Simulation summary

We ran PBEsol on Cd$_2$P$_3$I (No. 15) and found that its mean electronic dielectric constant ε$_∞$ is 11.07 and its static refractive index n(0) averaged over directions is 3.328.

When NaLiH$_2$ (No. 123) is calculated with PBE+D3(BJ), the mean electronic dielectric constant ε$_∞$ is 3.496.

We ran PBEsol on PbTiO$_3$ (No. 140) and found that its mean electronic dielectric constant ε$_∞$ is 8.646 and its static refractive index n(0) averaged over directions is 2.941. Experiment gives PbTiO3 (P4mm) an electronic permittivity of 6.25 and a refractive index of 2.668 (ceramic, at 633 nm, 300 K, ellipsometry).

We ran PBEsol on CaO and found that its mean electronic dielectric constant ε$_∞$ is 3.857, its static refractive index n(0) averaged over directions is 1.964 and its n$_e$ − n$_o$ is 0.000. Experiment gives it an electronic permittivity of 3.28 (square of refractive index) and a refractive index of 1.84 (lime, average index).